DFT results

CsTlTcFCl5 [Imm2] | r²SCAN+SOC | enthalpy of formation: -1.43 eV/atom
Mg3Au2In4 [C2/m] | r2SCAN (remark: doubtful: it includes the strain energy of another functional's geometry) | enthalpy of formation: -0.30 eV/atom
Ag3AuSe2 [I4132] | r2SCAN | enthalpy of formation: -0.15 eV/atom; vs lab value: formation enthalpy = -77 kJ/mol (at 298 K, by galvanic cell measurements)
AgPS [Pnma] | SevenNet-0 (machine-learned potential) | enthalpy of formation: -0.12 eV/atom
Y5CuGa4 [P4/mmm] | PET-OMAD-S (machine-learned potential) | enthalpy of formation: -0.56 eV/atom
CuCoSnSe4 [Imma] | PET-OMat-S (machine-learned potential) | enthalpy of formation: -0.29 eV/atom
TaVMo2O11 [R3m], sheet, 1 layer | rev-vdW-DF2 | enthalpy of formation: -2.30 eV/atom
KTlI2 [R-3m] | PBEsol | enthalpy of formation: -1.18 eV/atom
RbK7H2Cl2Br4 [Cm] | PET-OMat-S (machine-learned potential) | enthalpy of formation: -1.49 eV/atom
FePtCu [Imm2] | LDA (remark: doubtful: it includes the strain energy of another functional's geometry) | enthalpy of formation: -0.06 eV/atom
Co3Ag2Cu3 [P3m1] | r2SCAN | enthalpy of formation: 0.20 eV/atom
SiGeS4 [I41/a] | vdW-DF | enthalpy of formation: -0.64 eV/atom